Computed values

formula; space group; case; measured; theory; atomic volume [Å³ per atom]
AlInSe2; C2/c, #15; -; -; r²SCAN; 27
Pd2ScMg2; C2/m, #12; under uniaxial strain of +1.6% in the [001] direction; -; PET-OMAD-S (machine-learned potential); 17
Cu2LiY3; P4/mmm, #123; -; -; GGA-PBEsol; 22
Cd5STe3Se; P1, #1; -; -; BEEF-vdW; 33
Ga3P2Sb; I-4m2, #119; -; -; DFT-LDA; 22
Al2In3P3As2; Imm2, #44; -2% isotropic strain within the (001) plane; -; HSE; 24
EuGe2-type BaSi2; -; under uniaxial strain of -0.8% in the [11-20] direction; unstrained BaSi2 (P-3m1): volume 25.20 Å³/atom (diffraction); MACE-MPA-0 (machine-learned potential); 26
Al2RhNb; P4/mmm, #123; -; -; rev-vdW-DF2; 15
C6N6O3; P63/m, #176; -; -; MACE-MPA-0+D3(BJ) (machine-learned potential); 14
In3AgLa; I4mm, #107; -; -; MACE-MPA-0 (machine-learned potential); 26
Pt5Au; P4/mmm; -2.4% biaxial strain in the (001) plane; -; EAM (force field); 16
CuAgLaCa; F-43m, #216; -; -; GGA-PBEsol; 24